First-principles data

ordered Ge0.75Si0.25 (R3m, rhombohedral), biaxially strained by +2.4% in the (11-20) plane by SevenNet-0 (machine-learned potential) => min. optical phonon freq. at Γ (imag. as negative) 72.63 cm^-1
ordered ZnSe0.5Te0.5 (P3m1, trigonal), shear strain of +4.5% between the [11-20] and [1-100] directions by r²SCAN => energy relative to the unstrained structure 4.363 meV/atom, shear stress component 1.156 GPa
Mo4N3 (I4/mmm, tetragonal) by GGA-PBE => mean density of states in a window of roughly ±0.2 eV centred on E_F 0.889 states/eV per atom
TiAl (Pm-3m), on the lattice of ScAl by r²SCAN (remark: without LO-TO splitting) => highest optical phonon frequency at Γ 241 cm^-1
ZnSO4 (F-43m) by LDA => cell volume per atom 19.2 Å^3/atom [measured: ZnSO4 (Pnma): volume = 11.48 Å³/atom (diffraction)]
BiSbS3, sheet, +0.8% biaxial strain in its plane by GGA-PBEsol => average nearest-neighbour interatomic distance 2.551 Å, out-of-plane distance between the outermost atoms 6.575 Å, shortest S–neighbor distance in the first coordination shell 2.476 Å, maximum first-shell bond length around sulfur 2.647 Å
SnGeS2Se2, sheet by HSE06@PBE => IP 6.33 eV
Zr2VS2Se4 (C2/m, monoclinic) by PBE+D3(BJ) => cell volume per atom 21.6 Å^3/atom